[DFT (PBE)] B2 CoAl (Pm-3m): elastic modulus C33 = 302 GPa, elastic modulus C44 = 142 GPa, elastic modulus C66 = 142 GPa
[HSE06 hybrid DFT] Fe2B2O5 (P-1), on the r2SCAN+U structure: computed band gap = 3.50 eV [experimental value: band gap 3.6 eV (absorption edge from diffuse reflectance)]
[HSEsol] wurtzite ZnO (P6₃mc): bulk modulus = 158 GPa [experimental value: bulk modulus 139 GPa (wurtzite, low-temperature limit)]
[HSE06 hybrid DFT] L12 ZrRh₃ (Pm3̄m): polycrystalline shear modulus G = 134 GPa, orientation-averaged Young's modulus = 339 GPa, ν (polycrystalline) = 0.263, elastic modulus C11 = 374 GPa, elastic modulus C12 = 172 GPa, elastic modulus C13 = 172 GPa
[HSE06 hybrid DFT] L12 PdCu₃ (Pm3̄m): cell parameter a = 3.713 Å [experimental value: a = 3.65 Å (L1_2)]
[revPBE+D3] lacunar spinel GaNb₄S₈: net magnetization = 0.00 μB/atom
[DFT (PBE)] m-HfO₂: heat of formation = -3.46 eV per atom [experimental value: formation enthalpy -1144.7 kJ/mol (monoclinic, 298 K)]
[HSEsol] RbAuCl4 (C2/c): heat of formation = -1.03 eV per atom [experimental value: formation enthalpy -614 kJ/mol, or -1.06 eV/atom (isoperibol solution calorimetry)]
[HSE06 hybrid DFT] Cd1 In2 S4 (Fd3̄m) (remark: of the electrons alone, at long wavelengths): RI = 2.47, birefringence Δn = 0.000 [experimental value: refractive index 2.55]
[DFT (PBEsol)] LiGaO2 (Pna21), on the r2SCAN structure (remark: on the structure from r²SCAN): ε_inf = 3.34 [experimental value: electronic permittivity 2.9 (along b, spectroscopic ellipsometry)]
[MS2] Ga1 Pd1 (P2₁3): V/N = 14.5 Å³ per atom [experimental value: volume 14.68 Å³/atom (295 K, diffraction)]
[RPBE] Eu1 Li1 P1 Se4 (Ama2) (remark: it relaxed far from the starting structure): Eu spin moment = 6.81 Bohr magnetons